Computed values

* SnO2 (tin dioxide) (P3_121, No. 152), (10-10) facet, 7.6 Å film: HSE06@PBE ionization potential (IP) 8.21 eV; vs expt.: SnO2 (rutile, P42/mnm): ionisation energy 8.5 eV
* CuPt-ordered AlGaAs2 (R3m, No. 160), (11-20) facet, 8.0 Å film: DFT-r2SCAN ionization potential (IP) 5.46 eV
* InBP2 (R3m), (11-20) surface, 7.4 Å film: DFT-PBE ionization potential (IP) 4.99 eV
* InSe (R3m), sheet, 1 layer: revPBE+D3(BJ) ionization potential (IP) 5.91 eV
* Al5AsSb4 (R3m, No. 160), (11-20) facet, 4.3 Å film: PBE+D3(BJ) ionization potential (IP) 5.04 eV
* Al3NPSb (Cm, No. 8), (010) facet, 7.3 Å film: r2SCAN+D3(BJ) ionization potential (IP) 5.20 eV
* ZnTe (zinc telluride) (P6_3mc, No. 186), (10-10) facet, 3.7 Å film: DFT-PBEsol ionization potential (IP) 5.44 eV; vs expt.: ZnTe (cubic): ionisation energy 5.76 eV (298 K, photoelectric threshold)
* HfSSe (P-3m1, No. 164), 2D sheet, 4 layers: HSE03 ionization potential (IP) 6.11 eV
* SnGeSe2 (P2_1/m, No. 11), 2D sheet, 1 layer: SCAN ionization potential (IP) 4.91 eV
* SrCd2P2 (P-3m1, No. 164), (0001) facet, 22.0 Å film: DFT-PBE ionization potential (IP) 4.19 eV
* PbSnO2 (R3m, No. 160), (11-20) facet, 7.6 Å film: DFT-r2SCAN ionization potential (IP) 4.84 eV
* wurtzite gallium antimonide, (10-10) facet, 15.2 Å film: DFT-r2SCAN ionization potential (IP) 4.62 eV; vs expt.: GaSb (F-43m): ionisation energy 4.71 eV (photothreshold)
* InS (P-6m2), sheet, 2 layers: DFT (LDA) ionization potential (IP) 6.23 eV
* GaAlP2 (R3m, No. 160), (11-20) facet, 11.7 Å film: HSE06@PBE ionization potential (IP) 5.98 eV
* vacancy-ordered double perovskite cesium tellurium iodide, (111) facet, 20.1 Å film: DFT-PBEsol ionization potential (IP) 5.65 eV
* In4AlP3Sb2 (R3m), (11-20) surface, 8.6 Å film: PBE0 ionization potential (IP) 5.68 eV
* LiCuClBr (P3m1, No. 156), (11-20) facet, 15.5 Å film: DFT-HSE06 ionization potential (IP) 6.20 eV
* MnZnOS (P3m1, No. 156), (11-20) facet, 7.3 Å film: DFT-PBE ionization potential (IP) 4.53 eV
* TiO2(B) (C2/m), (001) surface, 12.5 Å film: DFT (LDA) ionization potential (IP) 7.21 eV; vs expt.: TiO2 (P42/mnm): ionisation energy 7.36 eV (single crystal, (001) face, photoelectron spectroscopy)
* BAs (boron arsenide) (P6_3/mmc, No. 194), 2D sheet, 4 layers: DFT-r2SCAN ionization potential (IP) 5.18 eV
* Al2PAs (R3m, No. 160), (11-20) facet, 3.9 Å film: vdW-DF-cx ionization potential (IP) 5.71 eV
* alpha-gallium(III) oxide (R-3c, No. 167), (0001) facet, 6.8 Å film: DFT-PBE ionization potential (IP) 7.07 eV
* Al5PAs4 (R3m), (11-20) surface, 8.0 Å film: DFT-PBEsol ionization potential (IP) 5.33 eV
* M'-yttrium tantalate (P2/c, No. 13), (010) facet, 16.3 Å film: HSE06@PBE ionization potential (IP) 8.84 eV
* Cu2SnS3 (Cc), (010) surface, 11.4 Å film: r2SCAN+rVV10 ionization potential (IP) 5.08 eV; vs expt.: Cu2SnS3 (Cc): ionisation energy 5.18 eV (powder, photoemission yield spectroscopy)
* Cs2PtBr6 (cesium hexabromoplatinate), (110)-oriented film, about 8 Å thick, with F for the outermost Br: DFT-PBEsol ionization potential (IP) 5.81 eV
* ZrTiO4 (I-4m2), (100) surface, 5.8 Å film: DFT-HSE06 ionization potential (IP) 7.67 eV
* ZnSiO3 (zinc metasilicate) (C2/m, No. 12), (100) facet, 11.8 Å film: PBEsol+D3(BJ) ionization potential (IP) 6.42 eV
* In2SeS (P63mc), sheet, 3 layers: HSE06@PBE (remark: doubtful) ionization potential (IP) 6.39 eV
* GaAl2N3 (Imm2, No. 44), (010) facet, 18.7 Å film: PBE+D3(BJ) ionization potential (IP) 5.66 eV
* Pb2SSe (R-3m, No. 166), (11-20) facet, 8.5 Å film: DFT-HSE06 ionization potential (IP) 5.03 eV
* GeTe, (11-20) film, about 13 Å thick, with Pb for the outermost Ge: RPBE ionization potential (IP) 4.04 eV